Computed values

According to PET-MAD-S 1.6 (machine-learned potential), tetragonal HfCo2Si2 [I4/mmm, #139] (-1.5% biaxial strain in the (100) plane) has a volume of 13 Å³/atom.

At the PBEsol level, rhombohedral Ge4SnSSe4 [R3m, #160] (remark: doubtful: it relaxed to a cell whose proportions differ from the given one's by over 8%) shows a volume of 22 Å³/atom.

At the PET-OMat-S+D3(BJ) (machine-learned potential) level, Al2Ga2As3Sb [Amm2] shows a volume of 24 Å³/atom.

According to SCAN, tetragonal CuAg2 [I4/mmm, #139] has a volume of 15 Å³/atom.

According to LDA, tetragonal Zn2LaMg2 [I4/mmm, #139] (-2% biaxial strain in the (110) plane) has a volume of 21 Å³/atom.

At the r2SCAN level, monoclinic Au2RbCs3P2 [Pm, #6] (+3% biaxial strain in the (001) plane) shows a volume of 35 Å³/atom.

At the HSE06 level, trigonal Al2TaTi3C2 [P3m1, #156] shows a volume of 14 Å³/atom.

At the PBEsol level, monoclinic ScK2SbTe2S2 [P2/m, #10] shows a volume of 29 Å³/atom.

At the optB88-vdW level, orthorhombic Zr4CN3 [Pmmm, #47] shows a volume of 12 Å³/atom.

According to MS0, cubic AlPtIrMn [F-43m, #216] has a volume of 14 Å³/atom.

At the r2SCAN+SOC level, trigonal SnNbHfC [P-3m1, #164] shows a volume of 17 Å³/atom.

According to r2SCAN+SOC, A15 V3As has a volume of 13 Å³/atom.

According to MACE-MPA-0 (machine-learned potential), NiPtSb2 [P-3m1] has a volume of 19 Å³/atom.

In the lab, unstrained Ti4Bi2O11 (C2/m) shows a volume of 12.24 Å³/atom (diffraction). According to HSE06, monoclinic Ti4Bi2O11 [C2/m, #12] (+1% uniaxial strain along [010]) has a volume of 12 Å³/atom.

According to r2SCAN, Si3C [P-4m2] has a volume of 15 Å³/atom.

At the r2SCAN level, MoSiGe [P3212] (at 3 GPa) shows a volume of 14 Å³/atom.